Calculated properties

According to r²SCAN+D3(BJ), C12H4F4Cl2Se2 (P-1) (-1.5% uniaxial strain along [010]) (remark: doubtful) has an electron effective mass of 4.37 m_0.

According to DFT-r2SCAN, Ag₄Ni₄Bi (I4/mmm) has a magnetic moment per atom of 0.25 Bohr magnetons per atom.

According to DFT-PBEsol, Au2GeTe3 (Imm2) has an average volume per atom of 29.8 Å³ per atom.

According to PET-OMat-S (machine-learned potential), MnCoCd₂ (P4/mmm) has a compression modulus of 91 GPa.

At the DFT-PBEsol level, InPd₄BiSb₂ (Cc) shows an electronic density of states near the Fermi level (within about 0.4 eV) of 0.470 states/eV per atom and an energy relative to the Imm2 ordering of -10.57 meV/atom.

According to PET-MAD-S 1.6 (machine-learned potential), CdZn₅ (P-62m) (remark: doubtful: it relaxed to a cell whose proportions differ from the given one's by over 8%) has a ΔE_f of 0.01 eV/atom.

According to PBE+U, Co₅NiO₈ (R3m) has a highest spin magnetic moment among all atomic sites of 2.650 μ_B.

At the HSEsol level, Ge₃As₂Sb (C2/m) (ε_biax = +3% in the (001) plane) shows a calculated smallest direct gap of 0.715 eV.

At the DFT (LDA) level, HfO₂ (hafnium dioxide) (Pmn2₁) (+3.38% shear, axes [100] and [010]) (remark: doubtful) shows a hole effective mass (harmonic mean over directions) of 3.372 m_0.

According to DFT (LDA), PtMoO₄ (P-1) has an electronic density of states near the Fermi level (within about 0.4 eV) of 0.357 states/eV per atom.

According to r²SCANh, Al4SiC4 (P63mc) (+2% uniaxial strain along [0001]) has a calculated smallest direct gap of 2.750 eV. Experiment gives unstrained Al4SiC4 (hexagonal wurtzite-type Al4SiC4, P63mc) a smallest direct gap of 3.2 eV (phase modulated spectroscopic ellipsometry).

At the DFT-r2SCAN level, Pd₂CoNiGe₂ (P-4m2) shows an average volume per atom of 13.5 Å³ per atom.